First-principles data

CClN2S2 [Cmmm, No. 65]
functional: r²SCAN+D4
volume: 24.0 Å³/atom
expt.: CClN2S2 (P21/c): volume = 18.68 Å³/atom (180 K, diffraction)

PrNi4Ge [Cmmm]
functional: GGA-PBE
volume: 14.8 Å³/atom

Mg2Pt3Ti [P4/mmm, No. 123]
functional: r²SCAN
volume: 15.5 Å³/atom

AlNaSe2 [I-42d, No. 122]
functional: HSE
volume: 26.6 Å³/atom
expt.: AlNaSe2 (C2/c): volume = 24.88 Å³/atom (diffraction)

ferroferric oxide [C2/m, No. 12]
functional: r²SCAN+U
volume: 10.8 Å³/atom
expt.: Fe3O4 (Fd-3m): volume = 10.56 Å³/atom (diffraction)

C2CoLiN4 [C2/c, No. 15]
functional: r²SCAN+rVV10
volume: 9.2 Å³/atom

CuF6Pb [P-1, No. 2]
functional: r²SCAN
volume: 13.8 Å³/atom

NbReO6 [P1]
functional: r²SCAN+U
volume: 14.0 Å³/atom

Cd2Mn5Fe2S10 [P1]
functional: r²SCAN+rVV10
volume: 21.7 Å³/atom

RbLuW2O8 [Pbcn]
functional: r²SCANh
volume: 16.0 Å³/atom

FeNa2O3 [Fdd2, No. 43]
functional: r²SCAN+U
volume: 10.6 Å³/atom

Cr2O6V [P42/mnm, No. 136]
functional: r²SCAN
volume: 9.6 Å³/atom

K4S10Sn2Zr3 [C2, No. 5]
functional: r²SCAN+rVV10
volume: 25.4 Å³/atom

beta-mercury sulfide
functional: r²SCAN+rVV10
volume: 25.6 Å³/atom
expt.: volume = 25.05 Å³/atom (diffraction)

I2Mg3S4Si [C2, No. 5]
functional: r²SCAN
volume: 27.2 Å³/atom

Be3H7Rb [P3m1, No. 156]
functional: r²SCAN+rVV10
volume: 11.0 Å³/atom

BrLiO4 [I-4, No. 82]
functional: r²SCAN
volume: 16.8 Å³/atom

Cs2I6PbSn [Fm-3m, No. 225]
functional: HSEsol
volume: 48.0 Å³/atom

CsF4Fe [P4/mmm, No. 123]
functional: GGA-PBE
volume: 17.8 Å³/atom

rock-salt sodium fluoride
functional: DFT-LDA
volume: 11.4 Å³/atom
expt.: volume = 12.44 Å³/atom (303 K, diffraction)

SrCa4O5 [R-3m]
functional: HSE
volume: 14.4 Å³/atom

AcCdInO4 [Pca21, No. 29]
functional: r²SCAN
volume: 14.8 Å³/atom

CsCrICl2 [Pnma]
functional: r²SCAN+rVV10
volume: 32.6 Å³/atom

AsLiSe [P21/m, No. 11]
functional: r²SCAN
volume: 23.1 Å³/atom

Mo3O15P4 [Pmmn, No. 59]
functional: r²SCAN+U
volume: 13.0 Å³/atom

FeSiN2 [Pna21]
functional: r²SCAN
volume: 10.3 Å³/atom

Ga4Hg3Se9 [C2, No. 5]
functional: r²SCAN+rVV10
volume: 25.6 Å³/atom

vacancy-ordered double perovskite potassium hexachlorotitanate [Fm-3m, No. 225]
functional: r²SCAN+rVV10
volume: 25.2 Å³/atom
expt.: volume = 26.08 Å³/atom (diffraction)

Co2Ga5Ge [Pnnm, No. 58]
functional: r²SCAN
volume: 15.4 Å³/atom

potassium tetrafluoromanganate(III) [R-3, No. 148]
functional: r²SCAN+U
volume: 15.2 Å³/atom
expt.: KMnF4 (P21/c): volume = 14.23 Å³/atom (diffraction)

AlOZr3 [Pm-3m, No. 221]
functional: r²SCAN
volume: 17.5 Å³/atom

AuScO2 [P63/mmc]
functional: HSE
volume: 13.8 Å³/atom